Computed values

Q: What does LDA give for ordered W₀.₂₅Mo₀.₇₅N (space group P3m1) (ε_biax = -0.8% in the (0001) plane)?
A: The lattice strain Δd/d_0 of the (0001) planes is 0.468 %.

Q: What does PBE give for HT-clinoenstatite magnesium metasilicate (ε_biax = -3% in the (001) plane)?
A: The calculated minimum direct band gap is 4.854 eV.
Experiment gives unstrained MgSiO3 (enstatite, Pbca) a band gap of 8.8 eV (300 K, normal-incidence specular reflectance).

Task: estimate the PBE result for HfIr3 (space group Pm-3m).
Answer: theoretical density 20.12 g/cm³, average distance from each atom to its closest neighbor 2.803 Å, lattice parameter a 3.965 Å and Ir-site bond length averaged over the 12 nearest neighbours 2.803 Å
Experimentally, it has a = 3.926 Å (diffraction).

Task: estimate the PBE result for 4H-silicon carbide (ε_biax = -0.75% in the (0001) plane) (remark: without LO-TO splitting).
Answer: highest Γ-point phonon frequency 902 cm⁻¹
In experiments on unstrained SiC (3-layer polytype, F-43m), the highest zone-centre phonon is 795 cm⁻¹ (Raman).

Q: What does GFN1-xTB (tight binding) give for PdNi₃Si₄ (space group Pm) (remark: doubtful: it relaxed to a cell whose proportions differ from the given one's by over 8%)?
A: The K_0 is 101 GPa.

Q: What does r2SCAN give for Fe₄CoPt₃ (space group I4/mmm)?
A: The density of states within about 0.2 eV of the Fermi energy is 0.840 states/eV per atom, the spin polarization near E_F is -64.66 % and the maximum atom-resolved spin moment is 3.168 μ_B.

Q: What does PBEsol give for zinc indium selenide (space group Fd-3m)?
A: The E_f is -0.53 eV/atom.

Task: estimate the GW (G0W0@LDA) result for hydrogen chloride (space group I4mm) (at 3 gigapascals).
Answer: calculated minimum direct band gap 8.272 eV